First-principles data

DFT (LDA) gives YZrAl6 (P-6m2) a density of states within about 0.2 eV of the Fermi level of 0.216 states/eV per atom.

revPBE0 predicts that RbKBr2 (Fm-3m) has a volume of 36.5 Å³/atom.

r2SCAN+D4 predicts that In6As5N (P31m) (-0.5% biaxial strain in the (10-10) plane) has a volume of 25.4 Å³/atom.

DFT-PBEsol predicts that MgZrZnSn (Pmmm) has a Poisson's ratio (Hill average) of 0.232, a longitudinal speed of sound in a polycrystal of 5.005 km/s, a transverse speed of sound in a polycrystal of 2.958 km/s and an elastic Debye temperature of 364.8 K.

DFT-r2SCAN gives BaSr2Tl4O9 (R32) an energy of formation of -1.58 eV/atom.

WC predicts that LiZrRhSn (F-43m) (-0.75% biaxial strain in the (001) plane) has a computed smallest direct gap of 1.765 eV.

rVV10 gives YGaH6 (R-3m) (+1% biaxial strain in the (0001) plane) a volume of 8.9 Å³/atom.

DFT (LDA) gives CdZnHg2SeTe3 (Cm) (remark: doubtful: it includes the strain energy of another functional's geometry) an energy of formation of -0.24 eV/atom.

SOGGA predicts that Rb2CdCl2Br2 (I4/mmm) has a volume of 32.3 Å³/atom.

DFT-HSE06 predicts that Sr2ZnAl6 (C2/m) has a volume of 21.8 Å³/atom.

DFT-HSE06 gives Mg2Si (Fm-3m) (+3% biaxial strain in the (110) plane) a computed smallest direct gap of 2.058 eV. Experiment gives unstrained Mg2Si (Fm-3m) a smallest direct gap of 2.17 eV (roughly, at 77 K, by reflectivity).

MACE-MPA-0 (machine-learned potential) predicts that RuNi8 (I4/mmm) has a lowest optical phonon at the zone centre (negative if imaginary) of 152.7 cm⁻¹.

DFT-PBEsol gives Ga2AlPAs2 (P3m1) (remark: doubtful) a mean electronic relative permittivity of 11.69 and a long-wavelength refractive index (mean over directions) of 3.418.

DFT-r2SCAN predicts that Zn4SO3 (P-43m) has a highest zone-centre vibration of the computed cell of 477.6 cm⁻¹ and an energy of mixing from ZnS and ZnO in the F-43m structure of 84.86 meV/atom.

DFT-HSE06 gives Au2Mn (C2/m) a density of states within about 0.4 eV of the Fermi level of 0.305 states/eV per atom, a spin polarisation near the Fermi level of -17.15 % and a largest spin moment on one atom of 4.441 μB. In experiments on Au2Mn (tetragonal, I4/mmm), the ordered moment is 3.04 μB (for Mn, 290 K).

optB88-vdW predicts that BaMgZrSe4 (P4/nbm) (+2.4% biaxial strain in the (001) plane) has a computed band gap of 2.43 eV.